DFT results

Formula & Symmetry & Theory & Average volume per atom [Å³ per atom] & observed \\
\hline
SnNb$_{2}$C MAX phase & P6$_{3}$/mmc & PBE0 & 15.6 & - \\
Bi2Hg3S2Cl8 & C2/m & rVV10 & 27.4 & volume 26.40 Å³/atom (293 K, diffraction) \\
green phase BaEr$_2$CuO$_5$ & - & r2SCAN+D4 & 13.2 & volume 13.53 Å³/atom (diffraction) \\
hcp Sc & - & revPBE & 25.4 & volume 24.81 Å³/atom (diffraction) \\
L21 AlTaNi$_{2}$ & - & HSEsol & 12.8 & - \\
CaSiN$_{2}$ & Pbca & rev-vdW-DF2 & 12.1 & volume 12.11 Å³/atom (150 K, diffraction) \\
defect chalcopyrite Ga$_{2}$CdS$_{4}$ & I-4 & rVV10 & 23.2 & volume 22.37 Å³/atom (diffraction) \\
NaCl-type YbAs & - & DFT (PBEsol) & 23.1 & volume 23.12 Å³/atom (diffraction) \\
wolframite TaInO$_{4}$ & P2/c & vdW-DF3-opt2 & 12.2 & volume 11.98 Å³/atom (diffraction) \\
skutterudite Ru$_{4}$PrP$_{12}$ & - & revPBE & 15.8 & - \\
tetragonal LaC2 & I4/mmm & MS2 & 16.8 & volume 16.95 Å³/atom (diffraction) \\
Bi$_{2}$Cs$_{3}$Br$_{9}$ perovskite & - & LAK & 39.5 & volume 38.79 Å³/atom (diffraction) \\
h-MnLuO$_{3}$ & P6$_{3}$cm & rVV10 & 12.2 & volume 11.98 Å³/atom (diffraction) \\
rock-salt RbI & Fm-3m & revPBE & 57.3 & volume 49.47 Å³/atom (diffraction) \\
cubic FeNaCs$_{2}$Cl$_{6}$ & - & HSEsol & 26.9 & volume 27.64 Å³/atom (300 K, diffraction) \\
NiAs-type SnPt & - & DFT (PBE) & 20.9 & volume 19.81 Å³/atom (diffraction) \\
livingstonite (HgSb$_{4}$S$_{8}$) & - & r2SCAN-L & 25.9 & volume 24.06 Å³/atom (diffraction) \\
L21 TiRu$_{2}$Si & - & PET-OMATPES (a learned potential that was trained on r2SCAN), at its own relaxed structure and not DFT's & 13.3 & - \\
FeLa$_{4}$Sb$_{2}$Se$_{10}$ & Pbcm & revPBE & 26.3 & volume 25.19 Å³/atom (293 K, diffraction) \\
Mn$_{2}$Ta & P6$_{3}$/mmc & DFT (PBE) & 13.2 & volume 13.26 Å³/atom (diffraction) \\
KSbSe$_{2}$ & P-1 & BLYP & 37.6 & volume 30.48 Å³/atom (diffraction) \\
LiBH$_{4}$ & Pnma & revPBE+D3 & 7.7 & - \\
Ni$_{3}$MgC & Pm-3m & r2SCANh & 10.7 & - \\
alpha-Cr$_{2}$Zr & - & rev-vdW-DF2 & 14.8 & volume 15.65 Å³/atom (diffraction) \\